- WMoN2 in P-3m1, -1.5% uniaxial strain along [0001]: rSCAN electronic density of states near the Fermi level (within about 0.2 eV) 0.422 states/eV per atom, Fermi velocity averaged over the Fermi surface 7.573 10⁵ m/s
- monoclinic intermetallic NbW2Mo2 in Cm, no. 8, under biaxial strain of +1.2% in the (001) plane: r2SCAN d_max from Nb to its first coordination shell 2.809 Å, strain along the (001) plane normal -1.163 %
- monoclinic Ta2Nb3As5 (tantalum niobium arsenide) in C2/m, no. 12, at p = 6 GPa: r2SCAN electronic density of states near the Fermi level (within about 0.2 eV) 0.530 states/eV per atom
- orthorhombic ZrTiGe2 (zirconium titanium germanide) in Amm2, no. 38, +2% (001) biaxial strain, out-of-plane dimension fixed: PET-MAD-S 1.6 (machine-learned potential) energy relative to the unstrained structure 12.48 meV/atom, average in-plane stress (tensile positive) 5.451 GPa
- dhcp aluminium in P6_3/mmc, no. 194, under biaxial strain of +1% in the (0001) plane: revPBE (remark: without LO-TO splitting) highest phonon wavenumber at q = 0 (without LO–TO splitting) 318 1/cm
- monoclinic Ge5SiN8 in Pm, no. 6, [010] axis strained uniaxially by +2.25%: PET-OMAD-S (machine-learned potential) energy relative to the unstrained structure 6.834 meV/atom, uniaxial stress σ (positive in tension) 8.031 GPa
- TiRuTe in F-43m, on the lattice of TiFeTe: r2SCAN bulk modulus K 270 GPa
- RuNbN2 in I41/amd, on the lattice of TiNbN2: r2SCAN theoretical bandgap energy 0.00 eV
- monoclinic In6Se7 (indium selenide) in P2_1/m, no. 11, [100] axis strained uniaxially by +2%: SevenNet-0 (machine-learned potential) energy relative to the unstrained structure 1.267 meV/atom, uniaxial stress σ (positive in tension) 0.755 GPa
- cubic dilithium sulfide: WC theoretical direct gap E_g,dir 4.131 eV
- TiReS4 in P-6m2, on the lattice of WReS4: r2SCAN magnetic moment per atom 0.14 Bohr magnetons per atom
- zirconium chloronitride (ZrNCl), two-dimensional crystal, uniaxial strain of +1.5% in the sheet plane, transverse to the shortest primitive vector, no Poisson relaxation: SevenNet-0 (machine-learned potential) energy relative to the unstrained structure 1.513 meV/atom, uniaxial stress (tension positive) 1.656 N/m
- cubic Ca2TiBiO6 (calcium titanium bismuth oxide) in Fm-3m, no. 225: PBEsol electronic density of states near the Fermi level (within about 0.2 eV) 0.191 states/eV per atom
- cubic Al4Sb3P in P-43m, no. 215, [111] axis strained uniaxially by +2%: WC harmonic mean of the directional hole effective masses 0.189 m₀, energy relative to the unstrained structure 3.394 meV/atom, uniaxial stress σ (positive in tension) 2.003 GPa
- orthorhombic TaV2CN2 in Amm2, no. 38, under biaxial strain of -2.4% in the (001) plane: r2SCAN theoretical bandgap energy 0.00 eV
- rhombohedral Li2TaNbS6 (lithium tantalum niobium sulfide) in R-3, no. 148: PBEsol V/N 18.4 Å³/atom
- rhombohedral Cs4InNbBr12 (cesium indium niobium bromide) in R-3m, no. 166: PBE V/N 40.3 Å³/atom
- BaCaNI in Pmm2, at 2 GPa: PBE electronic density of states near the Fermi level (within about 0.2 eV) 0.136 states/eV per atom
- marcasite FeTe2 in Pnnm: r2SCAN volumetric mass density 8.144 g/cm^3, average nearest-neighbor distance ⟨d_NN⟩ 2.552 Å, unit-cell parameter a 5.242 Å, b 6.241 Å, c-axis lattice parameter 3.877 Å, mean Te-site bond distance (CN = 4) 2.648 Å; vs observed: density = 8.092 g/cm³ (frohbergite, 298 K, X-ray cell volume), a = 5.29, b = 6.27, c = 3.86 Å (on the paper's own axes)
- hcp Gd in P63/mmc: PBEsol Fermi velocity averaged over the Fermi surface 2.232 10⁵ m/s, maximum local spin moment 7.010 μ_B; vs observed: ordered moment = 6.44 μB (single crystal, for Gd, local 4f moment by spin density integration, below saturation at unstated measurement temperature, excludes conduction electron polarization, polarized neutron diffraction)
- rhombohedral BiSb3Te6 in R3m, no. 160: r2SCAN+rVV10 (remark: doubtful: it includes the strain energy of another functional's geometry) formation energy -0.16 eV/atom
- Li3Ge in Fm-3m: r2SCAN+D3(BJ) bulk modulus K 36 GPa
- rhombohedral NbTaC2 (niobium tantalum carbide) in R-3m, no. 166: LDA electronic density of states near the Fermi level (within about 0.2 eV) 0.346 states/eV per atom, Fermi velocity averaged over the Fermi surface 7.364 10⁵ m/s
- Hf3SnO8 in P4/mmm: PBE formation energy -2.94 eV/atom